r2SCAN+rVV10 predicts that As1 In4 P3 [Pmn2_1] has an elastic shear modulus of 32 GPa and a Young's modulus (Y) of 83 GPa.
rev-vdW-DF2 gives YSi2 [P6/mmm] a mean atomic volume of 19.0 Å³ per atom. When it is measured, the volume is 17.53 Å³/atom (diffraction).
DFT-HSE06 predicts that wurtzite cadmium(II) selenide has a computed direct band gap of 1.54 eV. Experiment gives it a band gap of 1.74 eV (300 K).
DFT-r2SCAN predicts that C2 Hf1 Zr1 [R-3m] has a formation enthalpy of -1.04 eV/atom.
DFT-r2SCAN gives the (02-21) surface of La2CuFeO6 [R-3] (remark: may be polar) a γ_surf of 1.30 J/m^2.
Eliashberg theory (on r2SCAN's linear response, with PBEsol's spin-orbit correction) predicts that B2 Ta1 W1 [Imma] (spin-orbit: if heavy) has a r2SCAN-based isotropic Migdal–Eliashberg critical temperature corrected for spin-orbit interaction where applicable of 3.4 K, an anisotropic Migdal–Eliashberg critical temperature Tc (r²SCAN, SOC-corrected where applicable) of 3.6 K, an electron-phonon coupling constant λ of 0.57, an ωln of 25.8 meV, a r2SCAN electronic specific heat coefficient γ, including any spin-orbit correction of 5.13 mJ/(mol K²) and a r2SCAN London penetration depth λL in the clean limit, including any SOC correction of 48 nm.
r2SCAN+rVV10 gives the (010) face of As6 Cd3 Mg1 Sb2 [P1] a γ_surf of 0.73 J/m^2.
DFT-r2SCAN gives Co2 Fe5 S8 [P-42m] a mean atomic volume of 19.2 Å³ per atom.
DFT-HSE06 gives Ca2 Hf5 O12 [C2] a net magnetization of 0.00 μB per atom.
r2SCAN+rVV10 predicts that Pt3 S2 [Immm] has a mean atomic volume of 17.5 Å³ per atom.
DFT-HSE06 predicts that Al2 O7 Pd2 [C2/m] (temperature: 300) has a c-axis lattice thermal conductivity at 300 K from the Boltzmann transport equation with HSE06 of 24.10 W/(m·K).
DFT-r2SCAN predicts that Al1 Cr1 Ge1 V1 [F-43m] has a mean atomic volume of 14.7 Å³ per atom.
DFT-r2SCAN predicts that the (110) surface of Li2O [P42/mnm] has an E_vac − E_VBM of 3.32 eV.
DFT-r2SCAN gives the (111) surface of Ta2W3Si10 [C2/m] a γ_surf of 2.45 J/m^2.
G0W0 with spin-orbit coupling predicts that Bi2 S5 Sn2 [P-3m1] has a computed energy band gap of 0.42 eV.
r2SCAN+rVV10 gives F6 Hg2 Sb1 [I4/mmm] a computed energy band gap of 0.00 eV.
DFT-r2SCAN predicts that jadeite (NaAlSi2O6) [C2/c] has a formation enthalpy of -3.01 eV/atom. Measurements on it find a formation enthalpy of -3027.8 kJ/mol, or -3.1381 eV/atom (jadeite, 298.15 K).
r2SCAN+rVV10 gives K3 S3 Sb1 Se1 [R3c] (remark: without LO-TO splitting) a highest Γ-point phonon frequency of 370 cm⁻¹.
derived from Eliashberg theory (on r2SCAN's linear response, with PBEsol's spin-orbit correction) predicts that C1 N1 Ta4 [C2/m] has a defect-free depairing current density jdp of 11 MA/cm².
r2SCAN+U+rVV10 predicts that vanadium trifluoride oxide [P-42_1m] has a mean atomic volume of 12.3 Å³ per atom. Measurements on VOF3 (P21/c) find a volume of 13.02 Å³/atom (183 K, diffraction).
DFT-r2SCAN predicts that Cu3 Ga1 In2 Se6 [C2] has a LTC in the direction of easiest heat flow at 300 K from the phonon Boltzmann equation at the r2SCAN level of 5.76 W/(m·K).
DFT-r2SCAN predicts that Li1 Nb1 Se1 Te1 [P6_3mc] has an elastic shear modulus of 39 GPa and a Young's modulus (Y) of 95 GPa.
DFT-HSE06 gives O3 Pb1 Rb2 [C2/m] a computed energy band gap of 2.09 eV.
DFT-r2SCAN predicts that the (301) surface of Rh2B [P42/mnm] (remark: perhaps lowered by a distortion) has a γ_surf of 1.95 J/m^2.